First-principles data

Task: estimate the hybrid DFT (HSE06) result for Cu3AsS4 [P-43m] (+1% biaxial strain in the (111) plane).
Answer: calculated band-gap energy 0.0 eV
In experiments on unstrained Cu3AsS4 (Pmn21), the band gap is 1.24 eV.

Task: estimate the DFT-PBEsol result for InGa2 [I4/mmm, tetragonal].
Answer: electronic density of states near the Fermi level (within about 0.2 eV) 0.373 states/eV per atom and average Fermi velocity 11.90 10⁵ m/s